Calculated properties

Compound	Symmetry	Case	Theory	Result	experimental value
IrRhCo2	P3m1	-	PBEsol	mass per unit volume 13.92 g cm⁻³; ⟨d$_{NN}$⟩ 2.484 Å; cell parameter a 2.629 Å; unit-cell edge length c 8.234 Å; average distance from the Ir site to its 12 nearest neighbors 2.631 Å	-
Mg2ZrTiO6	R3	-	PBEsol	mass per unit volume 4.363 g cm⁻³; ⟨d$_{NN}$⟩ 1.989 Å; cell parameter a 5.190 Å; unit-cell edge length c 13.88 Å; average distance from the Mg site to its 3 nearest neighbors 2.029 Å	-
ordered RbTa$_{0.5}$Nb$_{0.5}$O$_{3}$	P4/mmm, No. 123	-	LDA	mass per unit volume 7.059 g cm⁻³; ⟨d$_{NN}$⟩ 2.160 Å; cell parameter a 3.992 Å; unit-cell edge length c 7.984 Å; average distance from the Rb site to its 12 nearest neighbors 2.823 Å	-
MgSiN$_{2}$	R$\bar{3}$m, No. 166	-	PBEsol	mass per unit volume 3.960 g cm⁻³; ⟨d$_{NN}$⟩ 1.985 Å; cell parameter a 2.830 Å; unit-cell edge length c 14.58 Å; shortest Mg–X distance (X any atom) 2.157 Å	a = 2.838, c = 14.558 Å (powder); MgSiN2 (Pna21): density = 3140 kg/m³ (ceramic, 300 K)
Ni$_{8}$CN	P4/mmm, No. 123	AFM, alternating (100) planes	PBE	mass per unit volume 7.901 g cm⁻³; ⟨d$_{NN}$⟩ 2.014 Å	-
rhombohedral BiAlO3	R3c	-	PBEsol	mass per unit volume 8.574 g cm⁻³; ⟨d$_{NN}$⟩ 1.974 Å; cell parameter a 5.363 Å; unit-cell edge length c 13.25 Å; average distance from the Al site to its 6 nearest neighbors 1.923 Å	density = 8.201 g/cm³ (perovskite, from unit-cell volume), a = 5.375, c = 13.391 Å (powder)
Hf$_{2}$N$_{2}$O	C2/m, No. 12	-	r2SCAN	mass per unit volume 11.35 g cm⁻³; ⟨d$_{NN}$⟩ 2.114 Å; cell parameter a 13.59 Å; cell parameter along the b axis 3.239 Å; unit-cell edge length c 8.124 Å; β (conventional cell) 100.4 °	-
2H-GeC	-	-	PBE	mass per unit volume 5.761 g cm⁻³; ⟨d$_{NN}$⟩ 1.991 Å; cell parameter a 3.247 Å; unit-cell edge length c 5.343 Å; shortest Ge–X distance (X any atom) 1.991 Å	-